{"compound": "Ba4ZnCd", "space_group": "Cmmm", "method": "rev-vdW-DF2", "volume [Å³ per atom]": 45}
{"compound": "NbRhCu₄", "space_group": "F4̄3m, no. 216", "system": "under an applied pressure of 6 GPa", "method": "DFT-PBEsol", "density of states within about 0.2 eV of the Fermi level [states/eV per atom]": 0.325}
{"compound": "hexagonal cadmium telluride", "system": "+1% uniaxial strain parallel to [0001]", "method": "DFT (r2SCAN)", "energy relative to the unstrained cell [meV/atom]": 0.596, "uniaxial stress, positive in tension [GPa]": 0.543}
{"compound": "chalcopyrite magnesium silicon arsenide", "space_group": "I4̄2d, no. 122", "method": "DFT-PBEsol", "lowest optical phonon at the zone centre (negative if imaginary) [cm⁻¹]": 71.01}
{"compound": "TaNbRu₂", "space_group": "P4/mmm, no. 123", "method": "DFT-PBEsol", "lattice constant a [Å]": 3.028, "lattice constant c [Å]": 6.786, "density [g/cm³]": 12.70, "mean distance to the nearest neighbour [Å]": 2.697}
{"compound": "Al₂C₃N₆", "space_group": "R3̄c, no. 167", "method": "DFT (r2SCAN)", "remark": "without LO-TO splitting", "highest zone-center phonon [cm⁻¹]": 2319}
{"compound": "MoSiGe", "space_group": "P3₂12, no. 153", "method": "DFT (r2SCAN)", "remark": "without LO-TO splitting", "highest zone-center phonon [cm⁻¹]": 356}
{"compound": "ZrReSeTe₃", "space_group": "P3m1, no. 156", "method": "r2SCAN+rVV10", "remark": "without LO-TO splitting", "highest zone-center phonon [cm⁻¹]": 260}
{"compound": "FePb₂", "space_group": "I4/mcm, no. 140", "method": "HISS", "calculated band gap [eV]": 0.0}
{"compound": "Re₂GaC", "space_group": "P6₃/mmc, no. 194", "method": "PET-OMat-S (machine-learned potential)", "volume [Å³ per atom]": 13}
{"compound": "Cd₂Mg₂SeTe₃", "space_group": "P3m1, no. 156", "method": "hybrid DFT (HSE06)", "calculated band gap [eV]": 2.0}
{"compound": "Mg₃HgSe₄", "space_group": "P4̄3m, no. 215", "method": "PET-OMAD-S (machine-learned potential)", "mean lattice thermal conductivity at 300 K [W/(m K)]": 1.617, "mean lattice thermal conductivity at 300 K with a single isotope of each element [W/(m K)]": 1.645}
{"compound": "Cs₂Al₂As₂S", "space_group": "C2/m, no. 12", "system": "under an applied pressure of 6 GPa", "method": "B3LYP", "volume [Å³ per atom]": 27}
{"compound": "Nb₂Co", "space_group": "I4/mcm, no. 140", "method": "PBEsol+DMFT", "calculated band gap [eV]": 0.0}
{"compound": "ZnGa2GeN4", "space_group": "I-42m", "system": "+3% biaxial strain in the (001) plane", "method": "hybrid DFT (HSE06)", "calculated band gap [eV]": 2.7, "observed": "unstrained ZnGa2GeN4 (alloy, P63mc): band gap 3.02 eV"}
{"compound": "fluorite-type PtGa₂", "space_group": "Fm3̄m, no. 225", "system": "-1% uniaxial strain parallel to [001]", "method": "DFT (r2SCAN)", "resistivity times mean free path, ρλ (in the basal plane) [10⁻¹⁶ Ω m²]": 8.000, "resistivity times mean free path, ρλ (along c) [10⁻¹⁶ Ω m²]": 8.409, "energy relative to the unstrained cell [meV/atom]": 0.229, "uniaxial stress, positive in tension [GPa]": -0.478}
{"compound": "RbLaIn2Cl6", "space_group": "R3", "method": "mBEEF", "calculated band gap [eV]": 3.1}
{"compound": "C15 TaV₂", "system": "-1% uniaxial strain parallel to [110]", "method": "DFT-PBEsol", "density of states within about 0.2 eV of the Fermi level [states/eV per atom]": 1.474, "energy relative to the unstrained cell [meV/atom]": 0.335, "uniaxial stress, positive in tension [GPa]": -0.997}
{"compound": "Y₂Ag₂Ga", "space_group": "Cmmm, no. 65", "method": "MACE-MPA-0 (machine-learned potential)", "lowest optical phonon at the zone centre (negative if imaginary) [cm⁻¹]": 60.01}
{"compound": "alpha-zinc chloride", "method": "MS-B86bl", "remark": "doubtful: it relaxed to a cell whose proportions differ from the given one's by over 8%", "calculated smallest direct gap [eV]": 4.739}
{"compound": "Pd2Ge", "space_group": "I4/mmm", "method": "DFT-PBEsol", "resistivity from phonons at 300 K (in the basal plane) [μΩ cm]": 8.490, "resistivity from phonons at 300 K (along c) [μΩ cm]": 5.022, "electron-phonon coupling constant λ": 0.260, "electrons' mean free path at 300 K [nm]": 19.56}
{"compound": "barium iron tantalate", "space_group": "Fm3̄m, no. 225", "method": "PBEsol+U+SOC", "remark": "not the ground state", "calculated band gap [eV]": 1.9}
{"compound": "Ca₃IrC₄", "space_group": "C2/m, no. 12", "method": "hybrid DFT (HSE06)", "remark": "without LO-TO splitting", "highest zone-center phonon [cm⁻¹]": 1742}
{"compound": "InGa3Te2Se2", "space_group": "R3m", "system": "+1% biaxial strain in the (0001) plane", "method": "DD-r2SCANH+SOC", "calculated band gap [eV]": 0.9}